Simulation summary

Q: What does GGA-PBEsol give for an AlTaO4(001) slab (space group P2/c) (4.9 Å film)?
A: The calculated E_g is 2.68 eV.

Q: What does PET-OMat-S (machine-learned potential) give for C substituting for Si in MnP-type PdSi (space group Pnma) (1 in 16)?
A: The substitution energy is 3.25 eV.

Task: estimate the r²SCANh result for Sn3PtS7Se (space group R3m).
Answer: calculated widest gap in the density of states around E_F 1.509 eV and calculated energy separation between the highest filled and lowest empty states 1.509 eV

Task: estimate the rev-vdW-DF2 result for an ultrathin sheet of orthorhombic SnSe (space group Pnma) (3 layers).
Answer: EA 3.79 eV
Experimentally, SnSe (orthorhombic (GeS-type, Pnma)) has an electron affinity of 4.03 eV ((100) face, photoemission plus optical absorption).

Q: What does GGA-PBE give for N-site S (SN) (site 2 of 4) in WMoN2 (space group P3m1) (1 in 16)?
A: The DOS within ~0.4 eV of E_F is 0.430 states/eV per atom.

Q: What does GGA-PBEsol give for Tl3VSe4 (space group I-43m)?
A: The lattice parameter along the a axis is 7.658 Å.

Task: estimate the PET-OMat-S (machine-learned potential) result for neutral antisite Mg on the La sublattice (MgLa) in MgLaGa (space group P31m) (27-atom cell, from the pure elements).
Answer: ΔE_f 1.12 eV

Q: What does RPBE give for Ga2Al2NAsP2 (space group Cm)?
A: The calculated E_g is 1.04 eV.

Task: estimate the GGA-PBEsol result for InGaO3 (space group Cm).
Answer: lattice parameter along the a axis 12.19 Å, b 3.179 Å, unit-cell edge length c 6.434 Å, mass per unit volume 6.445 g/cm³, nearest-neighbor distance averaged over all atoms 1.955 Å and angle between the a and c axes of the conventional cell 106.1 deg

Q: What does HSEsol give for ZrHfS2Se2 (space group P-3m1)?
A: The calculated widest gap in the density of states around E_F is 0.771 eV and the calculated energy separation between the highest filled and lowest empty states is 0.771 eV.

Task: estimate the LDA result for a Zr2N2S(11-20) slab (space group P63/mmc) (7.1 Å film).
Answer: EA 4.31 eV

Task: estimate the GGA-PBEsol result for Mn2ZnS3 (space group Immm) (remark: not the ground state).
Answer: lowest zone-center optical phonon frequency (negative if imaginary) 84.95 1/cm

Task: estimate the GGA-PBE result for a neutral S vacancy (site 2 of 2) in Pt3Se4S2 (space group R3) (36-atom cell).
Answer: DOS within ~0.4 eV of E_F 0.241 states/eV per atom

Task: estimate the r²SCAN+rVV10 result for a neutral Fe monovacancy (VFe) (site 3 of 3) in Fe7Ru (space group P-6m2) (24-atom cell).
Answer: spin polarisation near the Fermi level -13.65 %, total magnetization of the cell 49.28 μ_B and maximum site-projected spin moment 2.887 μ_B

Q: What does HSE06@PBE give for a (110) film of AlN (about 11 Å thick)?
A: The calculated E_g is 3.86 eV.

Task: estimate the LDA result for SnPtS4 (space group C2/m).
Answer: B_0 49 GPa